When fcc tin is calculated with DFT (PBE), the lattice parameter a is 4.821 Å, the mass density is 7.039 g/cm3, the nearest-neighbor distance averaged over all atoms is 3.409 Å and the closest atom–atom distance is 3.409 Å. Experimentally, Sn (β, I41/amd) has a density of 7298.4 kg/m³ (288 K).
We ran r2SCAN meta-GGA on AgTaS3 in Cmcm and found that its lattice parameter a is 3.387 Å, its unit-cell parameter b is 14.14 Å and its c-axis length is 7.782 Å. In experiments on it, a = 3.376, b = 14.061, c = 7.749 Å (diffraction, on the paper's own axes).
We ran DFT (PBE) on Ga5P4Sb in No. 44 and found that its lattice parameter a is 3.990 Å, its unit-cell parameter b is 19.96 Å, its c-axis length is 5.631 Å, its mass density is 4.400 g/cm3, its nearest-neighbor distance averaged over all atoms is 2.409 Å and its avg. distance from Ga to its 4 NNs is 2.446 Å.
When NiSe in R3m is calculated with DFT (PBEsol), the lattice parameter a is 9.833 Å, the c-axis length is 3.288 Å, the mass density is 7.473 g/cm3, the nearest-neighbor distance averaged over all atoms is 2.341 Å and the closest atom–atom distance is 2.341 Å. In experiments on it, a = 10.01, c = 3.28 Å (X-ray diffraction) and the density is 7.114 g/cm³ (γ, millerite type, powder, X-ray).